Simulation summary

| Formula | Symmetry | Case | Theory | Remark | Result | experimental value |
|---|---|---|---|---|---|---|
| indium gallium cadmium oxide (InGaCdO4) | Imma | - | DFT-LDA | - | ΔE_f -1.75 eV/atom | - |
| Ta-W-Mo compound TaW3Mo4 | Pmmm | - | LDA (VWN) | - | theoretical bandgap energy 0.00 eV | - |
| Si3Ge2Sn | I-4m2 | -3.6% uniaxial strain along [001] | HSE06 hybrid DFT | - | theoretical smallest valence-to-conduction band gap at the same k-point 0.626 eV; E_strained − E_unstrained 9.804 meV/atom; σ (uniaxial, tension positive) -3.653 GPa | - |
| cadmium telluride (CdTe) | - | - | OFR2 | - | mean atomic volume 34.2 Å³ per atom | volume 34.01 Å³/atom (diffraction) |
| Ta2W2CN3 | Pmm2 | - | MACE-MPA-0 (machine-learned potential) | - | lowest zone-center optical phonon frequency (negative if imaginary) 79.99 cm-1 | - |
| Al-Y-Ga compound AlY4Ga3 | P4/mmm | - | PET-OMat-S (machine-learned potential) | - | bulk modulus B_0 65 GPa | - |
| Ni-Al compound NiAl | P2_13 | - | HSE06 hybrid DFT | - | lowest zone-center optical phonon frequency (negative if imaginary) 168.1 cm-1 | - |
| HfZnGa2 | C2/m | - | r2SCAN meta-GGA | - | near-Fermi-level density of states (DOS, window half-width ≈ 0.4 eV) 0.252 states/eV per atom | - |
| scandium gallium zirconium nitride (Sc2GaZr3N6) | C2/m | - | rSCAN | doubtful: it includes the strain energy of another functional's geometry | E_mix (ref. ScZrN2 and GaZrN2, both P4/mmm) 17.71 meV/atom | - |
| calcium cadmium selenide (Ca2CdSe3) | Immm | - | r2SCAN meta-GGA | doubtful | hole effective mass (harmonic mean over directions) 0.510 m0 | - |
| calcium yttrium indium oxide (CaY2InO) | P4/mmm | - | DFT (PBEsol) | - | mean atomic volume 21.3 Å³ per atom | - |
| K2ThPbSeS3 | Pm | - | rev-vdW-DF2 | - | hole effective mass (harmonic mean over directions) 0.657 m0 | - |
| silver gallium bromide (AgGaBr4) | C2 | - | r2SCAN+D4 | - | ω_max(Γ) of the simulation cell 278.3 cm-1 | - |
| strontium zirconium antimonide (SrZrSb) | I4/mmm | - | DFT-LDA | doubtful: it includes the strain energy of another functional's geometry | ΔE_f -0.74 eV/atom | - |
| Nb2VCN2 | Amm2 | - | DFT (PBEsol) | - | mean atomic volume 10.1 Å³ per atom | - |
| Zr-Ti-Zn compound ZrTiZn | I4mm | - | DFT-LDA | - | near-Fermi-level density of states (DOS, window half-width ≈ 0.2 eV) 1.159 states/eV per atom; mean Fermi speed 2.808 10⁵ m/s | - |